Calculations on defect chalcopyrite Al$_2$CdSe$_4$ with DFT-HSE06 yield a calculated energy gap of 3.09 eV. Experiment gives it a band gap of 3.08 eV (13 K, optical energy gap).

Calculations on Li$_3$P (Fm$\bar{3}$m) (start: r²SCAN) with GW (G₀W₀@r2SCAN) yield a calculated energy gap of 2.70 eV.

Calculations on NiFeBaAs$_2$ (P4/nmm) with DFT-r2SCAN yield a largest site-resolved magnetic moment of 2.91 μ_B, a saturation magnetisation μ_0M_s of 0.00 T, an abs((N_↑ − N_↓)/(N_↑ + N_↓)) at E$_F$ of 0.0 % and an energy gain of the FM state over the most stable alternative spin configuration of -236 meV per magnetic atom.

Calculations on AlRh$_4$Mn$_2$Si (R$\bar{3}$m) with DFT-r2SCAN yield a largest site-resolved magnetic moment of 3.79 μ_B, a saturation magnetisation μ_0M_s of 1.00 T, an abs((N_↑ − N_↓)/(N_↑ + N_↓)) at E$_F$ of 53 % and an energy gain of the FM state over the most stable alternative spin configuration of 94 meV per magnetic atom.